Crystal	Space group	System	Theory	Result	experiment
alpha-alane (aluminum hydride)	-	at 6 GPa	PBEsol	unit cell dimension a 4.136 Å; c-axis lattice parameter 11.50 Å; D_calc 1.755 g/cm³; mean nearest-neighbour distance 1.702 Å; minimum first-shell coordination distance d_min of Al 1.702 Å; d_max from Al to its first coordination shell 1.702 Å	AlH3 (R-3c) at ambient pressure: a = 4.449, c = 11.804 Å (powder), density = 1.48 g/cm³
ordered In0.5Ga0.5P	R-3m	-	PBEsol	unit cell dimension a 3.728 Å; c-axis lattice parameter 18.29 Å; D_calc 5.576 g/cm³; mean nearest-neighbour distance 2.599 Å	-
scheelite-type BaMoO4	I41/a	-	PBEsol	unit cell dimension a 5.576 Å; c-axis lattice parameter 12.61 Å; D_calc 5.036 g/cm³; mean nearest-neighbour distance 1.932 Å; average bond length from Mo to its 4 closest atoms 1.776 Å	a = 5.58, c = 12.82 Å (tetragonal), density = 4.975 g/cm³ (scheelite)
half-Heusler YNiBi	F-43m	-	PBEsol	unit cell dimension a 6.390 Å; D_calc 9.079 g/cm³; mean nearest-neighbour distance 2.767 Å	a = 6.41 Å (half-Heusler (MgAgAs type), single crystal, X-ray diffraction)
fluorite-type CoSi2	Fm-3m	-	PBEsol	unit cell dimension a 5.312 Å; D_calc 5.101 g/cm³; mean nearest-neighbour distance 2.300 Å; average bond length from Co to its 8 closest atoms 2.300 Å	a = 5.36 Å (fluorite, 298 K), density = 4.94 g/cm³ (cubic, theoretical density)
griceite (lithium fluoride)	-	at 6 GPa	PBEsol	unit cell dimension a 3.920 Å; D_calc 2.860 g/cm³; mean nearest-neighbour distance 1.960 Å; minimum first-shell coordination distance d_min of F 1.960 Å; d_max from F to its first coordination shell 1.960 Å; ΔV/V0 -6.835 %	LiF (Fm-3m) at ambient pressure: a = 4.02 Å; LiF (NaCl type, Fm-3m) at ambient pressure: density = 2.64 g/cm³
MoP (molybdenum phosphide)	P-6m2	at 2 GPa	PBEsol	unit cell dimension a 3.197 Å; c-axis lattice parameter 3.169 Å; D_calc 7.513 g/cm³; mean nearest-neighbour distance 2.433 Å; minimum first-shell coordination distance d_min of Mo 2.433 Å; d_max from Mo to its first coordination shell 2.433 Å	MoP (hP2, P-6m2) at ambient pressure: a = 3.23 Å; MoP (hexagonal, P-6m2) at ambient pressure: density = 7.34 g/cm³ (298 K)
rhombohedral Al4C3	R-3m	+0.8% uniaxial strain along [0001]	PBEsol	unit cell dimension a 3.334 Å; c-axis lattice parameter 25.18 Å; D_calc 2.958 g/cm³; mean nearest-neighbour distance 1.971 Å; minimum first-shell coordination distance d_min of Al 1.930 Å; d_max from Al to its first coordination shell 2.188 Å	unstrained Al4C3 (9R, R-3m): a = 3.33, c = 24.89 Å (X-ray diffraction); unstrained Al4C3 (R-3m): density = 3 g/cm³ (X-ray density, X-ray diffraction)
defect chalcopyrite cadmium gallium selenide	-	-	PBEsol	unit cell dimension a 5.728 Å; c-axis lattice parameter 10.78 Å; D_calc 5.330 g/cm³; mean nearest-neighbour distance 2.453 Å	a = 5.7 Å (thiogallate type (defect chalcopyrite)), density = 5.32 g/cm³ (defect chalcopyrite)
zinc-blende gallium arsenide	F-43m	at 6 GPa	PBEsol	unit cell dimension a 5.526 Å; D_calc 5.694 g/cm³; mean nearest-neighbour distance 2.393 Å; minimum first-shell coordination distance d_min of Ga 2.393 Å; d_max from Ga to its first coordination shell 2.393 Å; ΔV/V0 -7.152 %	GaAs (F-43m) at ambient pressure: a = 5.65 Å (300 K); GaAs (zincblende, F-43m) at ambient pressure: density = 5.32 g/cm³ (300 K)
B1 lanthanum monotelluride	-	-1.5% biaxial strain in the (111) plane	PBEsol	unit cell dimension a 6.379 Å; D_calc 6.825 g/cm³; mean nearest-neighbour distance 3.190 Å; minimum first-shell coordination distance d_min of La 3.190 Å; d_max from La to its first coordination shell 3.190 Å; ε⊥ (normal to the (111) plane) 2.410 %	unstrained LaTe (NaCl type, Fm-3m): a = 6.429 Å; unstrained LaTe (cubic, Fm-3m): density = 6.68 g/cm³ (theoretical density)
phi-AgIn2	I4/mcm	-	PBEsol	unit cell dimension a 6.792 Å; c-axis lattice parameter 5.665 Å; D_calc 8.578 g/cm³; mean nearest-neighbour distance 2.899 Å; minimum first-shell coordination distance d_min of In 2.933 Å; d_max from In to its first coordination shell 3.632 Å	a = 6.883, c = 5.615 Å (CuAl2 type)
anti-CdCl2-type cesium oxide	-	at 1.5 GPa	PBEsol	unit cell dimension a 4.035 Å; c-axis lattice parameter 18.96 Å; D_calc 5.252 g/cm³; mean nearest-neighbour distance 2.780 Å; minimum first-shell coordination distance d_min of Cs 2.780 Å; d_max from Cs to its first coordination shell 2.780 Å	Cs2O (R-3m) at ambient pressure: a = 4.256, c = 18.99 Å (X-ray powder diffraction), density = 4.65 g/cm³
GaBP2	P-4m2	+2% biaxial strain in the (001) plane	PBEsol	unit cell dimension a 3.542 Å; c-axis lattice parameter 5.068 Å; D_calc 3.721 g/cm³; mean nearest-neighbour distance 2.125 Å; minimum first-shell coordination distance d_min of B 2.065 Å; d_max from B to its first coordination shell 2.065 Å	-
Cu (copper)	Fm-3m	at 4.5 GPa	PBEsol	unit cell dimension a 3.534 Å; D_calc 9.559 g/cm³; mean nearest-neighbour distance 2.499 Å; minimum first-shell coordination distance d_min of Cu 2.499 Å; d_max from Cu to its first coordination shell 2.499 Å; ΔV/V0 -2.482 %	Cu (cubic, Fm-3m) at ambient pressure: a = 3.61 Å, density = 8.96 g/cm³ (298 K)
Ta3TiC4	P4/mmm	-	PBEsol	unit cell dimension a 3.121 Å; c-axis lattice parameter 8.822 Å; D_calc 12.35 g/cm³; mean nearest-neighbour distance 2.173 Å	-
delta-Al3Ni2	P-3m1	-	PBEsol	unit cell dimension a 4.003 Å; c-axis lattice parameter 4.860 Å; D_calc 4.883 g/cm³; mean nearest-neighbour distance 2.417 Å	a = 4.036, c = 4.9 Å, density = 4.9 g/cm³
C15 TaV2	-	-	PBEsol	unit cell dimension a 7.051 Å; D_calc 10.72 g/cm³; mean nearest-neighbour distance 2.636 Å; minimum first-shell coordination distance d_min of Ta 2.923 Å; d_max from Ta to its first coordination shell 3.053 Å	a = 7.16 Å (diffraction)
delafossite silver indium oxide	-	at 4 GPa	PBEsol	unit cell dimension a 3.230 Å; c-axis lattice parameter 18.76 Å; D_calc 7.486 g/cm³; mean nearest-neighbour distance 2.075 Å; minimum first-shell coordination distance d_min of O 2.049 Å; d_max from O to its first coordination shell 2.154 Å	AgInO2 (R-3m) at ambient pressure: a = 3.277, c = 18.878 Å (diffraction)
LaB6	Pm-3m	at 5 GPa	PBEsol	unit cell dimension a 4.094 Å; D_calc 4.932 g/cm³; mean nearest-neighbour distance 1.828 Å; minimum first-shell coordination distance d_min of B 1.632 Å; d_max from B to its first coordination shell 1.741 Å; ΔV/V0 -2.609 %	LaB6 (Pm-3m) at ambient pressure: density = 4.7 g/cm³; LaB6 (cubic hexaboride, Pm-3m) at ambient pressure: a = 4.156 Å
ZnSiN2	P3m1	+2% biaxial strain in the (0001) plane	PBEsol	unit cell dimension a 3.102 Å; c-axis lattice parameter 5.158 Å; D_calc 4.694 g/cm³; mean nearest-neighbour distance 1.793 Å; minimum first-shell coordination distance d_min of Zn 1.950 Å; d_max from Zn to its first coordination shell 2.089 Å	-
BaMg2Si2	I4/mmm	-	PBEsol	unit cell dimension a 4.606 Å; c-axis lattice parameter 10.95 Å; D_calc 3.463 g/cm³; mean nearest-neighbour distance 2.774 Å	a = 4.65, c = 11.09 Å (ThCr2Si2 type)
BeTe	F-43m	at 2 GPa	PBEsol	unit cell dimension a 5.554 Å; D_calc 5.296 g/cm³; mean nearest-neighbour distance 2.405 Å; minimum first-shell coordination distance d_min of Te 2.405 Å; d_max from Te to its first coordination shell 2.405 Å; ΔV/V0 -3.065 %	BeTe (zincblende, F-43m) at ambient pressure: a = 5.59 Å, density = 5.09 g/cm³ (calculated density)
KNa2Sb	Fm-3m	at 6 GPa	PBEsol	unit cell dimension a 7.208 Å; D_calc 3.669 g/cm³; mean nearest-neighbour distance 3.121 Å; minimum first-shell coordination distance d_min of K 3.121 Å; d_max from K to its first coordination shell 3.121 Å; ΔV/V0 -17.55 %	KNa2Sb (Fm-3m) at ambient pressure: a = 7.727 Å (X-ray diffraction)
hcp silver	P63/mmc	at 1.5 GPa	PBEsol	unit cell dimension a 2.839 Å; c-axis lattice parameter 4.718 Å; D_calc 10.88 g/cm³; mean nearest-neighbour distance 2.839 Å; minimum first-shell coordination distance d_min of Ag 2.839 Å; d_max from Ag to its first coordination shell 2.872 Å	Ag (P63/mmc) at ambient pressure: a = 2.93, c = 4.79 Å (diffraction); Ag (cubic close-packed, Fm-3m) at ambient pressure: density = 10.5 g/cm³
NbWMo2	Cmmm	-	PBEsol	unit cell dimension a 3.163 Å; length of lattice vector b 4.489 Å; c-axis lattice parameter 8.964 Å; D_calc 12.23 g/cm³; mean nearest-neighbour distance 2.714 Å	-
CaCu2Si2	I4/mmm	-	PBEsol	unit cell dimension a 4.009 Å; c-axis lattice parameter 9.790 Å; D_calc 4.714 g/cm³; mean nearest-neighbour distance 2.508 Å	a = 4.04, c = 10 Å (ThCr2Si2 type)
Nb3VN4	P-6m2	-	PBEsol	unit cell dimension a 2.918 Å; c-axis lattice parameter 10.79 Å; D_calc 8.048 g/cm³; mean nearest-neighbour distance 2.147 Å	-
HfRh3	Pm-3m	-	PBEsol	unit cell dimension a 3.889 Å; D_calc 13.76 g/cm³; mean nearest-neighbour distance 2.750 Å	a = 3.912 Å (Cu3Au type)
NaTlO2	R-3m	at 3 GPa	PBEsol	unit cell dimension a 3.340 Å; c-axis lattice parameter 16.19 Å; D_calc 8.259 g/cm³; mean nearest-neighbour distance 2.324 Å; minimum first-shell coordination distance d_min of O 2.292 Å; d_max from O to its first coordination shell 2.418 Å	NaTlO2 (α-NaFeO2 type, R-3m) at ambient pressure: a = 3.35, c = 16.52 Å
rutile-type osmium dioxide	-	at 15 GPa	PBEsol	unit cell dimension a 4.371 Å; c-axis lattice parameter 3.159 Å; D_calc 12.23 g/cm³; mean nearest-neighbour distance 1.914 Å; minimum first-shell coordination distance d_min of Os 1.914 Å; d_max from Os to its first coordination shell 1.970 Å	OsO2 (P42/mnm) at ambient pressure: density = 11.37 g/cm³ (294.55 K, brown form); OsO2 (tetragonal, P42/mnm) at ambient pressure: a = 4.51, c = 3.19 Å
ZnO (zinc oxide)	F-43m	-3% uniaxial strain along [111]	PBEsol	unit cell dimension a 4.534 Å; D_calc 5.804 g/cm³; mean nearest-neighbour distance 1.964 Å; minimum first-shell coordination distance d_min of O 1.964 Å; d_max from O to its first coordination shell 1.964 Å; ⟨ε⊥⟩ 0.933 %	unstrained ZnO (hexagonal (6mm), P63mc): density = 5.68 g/cm³ (single crystal); unstrained ZnO (zinc blende, F-43m): a = 4.463 Å